Calculations on Sn<sub>2</sub>SbGaTe<sub>5</sub> (P3m1) with rVV10 yield a mass density of 6.090 g/cm³, an average nearest-neighbor distance of 3.064 Å, an a-axis lattice constant of 4.392 Å, a length of lattice vector c of 17.41 Å and an average distance from Sn to its 6 nearest neighbors of 3.179 Å.
Calculations on an Ag substitutional on Cd in ordered CdSe<sub>0.25</sub>S<sub>0.75</sub> (P-43m) (substitution level 1/16) with DFT-PBEsol yield an a-axis lattice constant of 5.866 Å, a mean distance between the dopant and its 4 nearest neighbours of 2.504 Å and a relative change in mean atomic volume of -0.732 %.
With DFT-PBE, we obtain for a Bi substitutional on Sn (site 2 of 2) in Sn<sub>2</sub>GeSiO<sub>8</sub> (Pmmm) (substitution level 1/8) an a-axis lattice constant of 3.054 Å, a b of 6.460 Å, a length of lattice vector c of 6.625 Å, a mean distance between the dopant and its 6 nearest neighbours of 2.188 Å and a relative change in mean atomic volume of 1.903 %.
With DFT-r2SCAN, we obtain for a Sn substitutional on Ge in GeC<sub>7</sub> (P-43m) (substitution level 1/8) (remark: doubtful) a substitution energy E<sub>sub</sub> of 5.4 eV.
Calculations on the (100) facet of barium silicide (BaSi) (Cmcm) (d<sub>slab</sub> = 9.9 Å) with DFT-PBE yield a DOS within ~0.2 eV of E<sub>F</sub> of 0.729 states/eV per atom.
Calculations on ordered Ba<sub>0.75</sub>Sr<sub>0.25</sub>Si<sub>2</sub> (R32) with PET-MAD-S 1.6 (machine-learned potential) yield an atomic volume of 25 Å3/atom.
With DFT-PBEsol, we obtain for a Sn substitutional on Sb in Ca<sub>4</sub>Sb<sub>2</sub>Se (P-6m2) (x_Sn = 12.5%) a calculated largest energy gap near the Fermi level of 0.259 eV and a calculated ε(lowest unoccupied) − ε(highest occupied) of 0.168 eV.
Calculations on the (100) facet of copper cobalt oxide (Cu<sub>2</sub>CoO<sub>3</sub>) (Pmmn) (d<sub>slab</sub> = 7.6 Å) with DFT-PBE (remark: not the ground state) yield a work function φ of 5.2 eV.
With DFT-PBE, we obtain for a sheet of Hf2TiS6 an EA of 5.5 eV.
With DFT-PBEsol, we obtain for the (001) surface of anatase HfO2 (I41/amd) (10.5 Å film) a specific surface energy of 1.4 J/m2.
In the lab, GaAlO3 (alloy, R-3c) shows a band gap of 6.45 eV (film, XPS energy-loss onset). Calculations on gallium aluminum oxide (GaAlO<sub>3</sub>) (R32) with DFT (LDA) yield a calculated largest energy gap near the Fermi level of 4.101 eV and a calculated ε(lowest unoccupied) − ε(highest occupied) of 4.101 eV.
Calculations on a neutral O vacancy (6-fold site) in strontium gallium tantalum oxide (Sr<sub>2</sub>GaTaO<sub>6</sub>) (I4/m) (30-atom simulation cell, with respect to the elemental phases) with WC (remark: doubtful: it includes the strain energy of another functional's geometry) yield an energy of formation of 5.8 eV.
Calculations on Nb2AsP (Pc) with DFT-PBE (remark: doubtful: it includes the strain energy of another functional's geometry) yield a ΔH<sub>f</sub> of -0.8 eV atom⁻¹.
Calculations on ordered W<sub>0.5</sub>Mo<sub>0.5</sub>Pt (Pmm2) with rev-vdW-DF2 yield a DOS within ~0.4 eV of E<sub>F</sub> of 0.654 states/eV per atom, a Voigt–Reuss–Hill shear modulus of 153.8 GPa, an E<sub>Hill</sub> of 393.8 GPa and a Poisson's ratio (Hill) of 0.281.
In the lab, Al0.2Ga0.8Sb (alloy, F-43m) shows a band gap of 0.94 eV (300 K, cast ingot, p-type 8.6e17 to 2.8e18 cm-3, optical). With DFT-PBEsol, we obtain for a neutral Al-on-Ga antisite (site 2 of 2) in Ga4AlSb5 (Cm) (30-atom cell) (remark: doubtful: it relaxed to a cell whose proportions differ from the given one's by over 8%) a calculated largest energy gap near the Fermi level of 0.345 eV and a calculated ε(lowest unoccupied) − ε(highest occupied) of 0.345 eV.
With DFT-PBEsol, we obtain for a film, in (11-20) orientation, of hafnium boride (HfB<sub>2</sub>) (approx. thickness 8 Å, Mg instead of the outermost Hf) a DOS within ~0.2 eV of E<sub>F</sub> of 0.239 states/eV per atom.
With DFT-PBE, we obtain for a neutral Sb vacancy in trigonal Cs<sub>3</sub>Sb<sub>2</sub>Cl<sub>9</sub> (P321) (28-atom simulation cell) an average outward relaxation of the first-neighbor shell around the defect of 0.076 Å and a maximum host-atom displacement Δr<sub>max</sub> of 1.118 Å.
With SevenNet-0 (machine-learned potential), we obtain for neutral In on the Al site (next to 4 Al, 4 In and 4 Zr) in ordered ZrIn<sub>1.5</sub>Al<sub>1.5</sub> (P-4m2) (32-atom simulation cell, with respect to the elemental phases) an energy of formation of 0.3 eV.
Calculations on the (110) surface of HfSiO4 (I41/amd) (11.6 Å film) with r²SCAN+rVV10 yield an EA of 3.2 eV.
With DFT (LDA), we obtain for NaCl-type BiSc(001) surface (d<sub>slab</sub> = 14.9 Å) a calculated bandgap energy of 0.0 eV.
Calculations on tungsten germanide (WGe<sub>2</sub>) (I4/mmm) with DFT-PBE yield a ΔH<sub>f</sub> of 0.1 eV atom⁻¹.
Calculations on a neutral Te vacancy (next to 1 Cd and 3 Zn) in Zn<sub>2</sub>CdSTe<sub>2</sub> (Cm) (36-atom simulation cell) with HSE06@PBE yield a calculated largest energy gap near the Fermi level of 1.783 eV and a calculated ε(lowest unoccupied) − ε(highest occupied) of 1.783 eV.
Calculations on CsCl-type RuSi(110) surface (Pm-3m) (d<sub>slab</sub> = 8.2 Å) with DFT (LDA) (remark: doubtful) yield a DOS within ~0.2 eV of E<sub>F</sub> of 0.482 states/eV per atom.
Calculations on a Se substitutional on Bi in Al<sub>2</sub>SbBi (P-4m2) (x_Se = 25%) with DFT (LDA) yield an a-axis lattice constant of 4.349 Å, a length of lattice vector c of 6.194 Å, a mean distance between the dopant and its 4 nearest neighbours of 2.611 Å and a relative change in mean atomic volume of -2.297 %.
Calculations on the (100) facet of titanium ruthenium oxide (TiRuO<sub>4</sub>) (Cmmm) (d<sub>slab</sub> = 12.9 Å) with DFT-PBE yield a DOS within ~0.2 eV of E<sub>F</sub> of 0.667 states/eV per atom.
Calculations on a neutral Ta vacancy (site 2 of 2) in lithium silver tantalum oxide (LiAgTa<sub>2</sub>O<sub>6</sub>) (R3) (40-atom simulation cell, with respect to the elemental phases) with DFT-PBEsol yield an energy of formation of 13.2 eV.
With DFT-PBE, we obtain for PbGeO<sub>4</sub> (Cmmm) an atomic volume of 12 Å3/atom.
Calculations on SrCaPbTiO6 (I-4) with LDA+U (remark: doubtful: the cell and its end members may not have kept one structure) yield an enthalpy of mixing ΔH<sub>mix</sub> from the I4/m end members Sr<sub>2</sub>PbTiO<sub>6</sub> and Ca<sub>2</sub>PbTiO<sub>6</sub> of -1.864 meV atom⁻¹.
With DFT-r2SCAN, we obtain for an In substitutional on Cd (next to 6 Se) in ordered CdSe<sub>0.75</sub>S<sub>0.25</sub> (Pm-3m) (x_In = 6.25%) an a-axis lattice constant of 5.642 Å, a mean distance between the dopant and its 6 nearest neighbours of 2.777 Å and a relative change in mean atomic volume of 0.288 %.
Calculations on tantalum tungsten zirconium selenide (TaW<sub>2</sub>ZrSe<sub>8</sub>) (Pmm2) with r²SCAN+rVV10 (remark: doubtful: it includes the strain energy of another functional's geometry) yield a ΔH<sub>f</sub> of -0.8 eV atom⁻¹.
With MS2, we obtain for Ga<sub>2</sub>InPAs<sub>2</sub> (Cm) a calculated largest energy gap near the Fermi level of 0.878 eV and a calculated ε(lowest unoccupied) − ε(highest occupied) of 0.878 eV.
With DFT-PBEsol, we obtain for the (001) surface of rock-salt SnSb (Fm-3m) (9.1 Å film) an average nearest-neighbor distance of 2.981 Å, an extent of the slab's atomic coordinates along the surface normal of 6.029 Å and a shortest interatomic distance of 2.947 Å.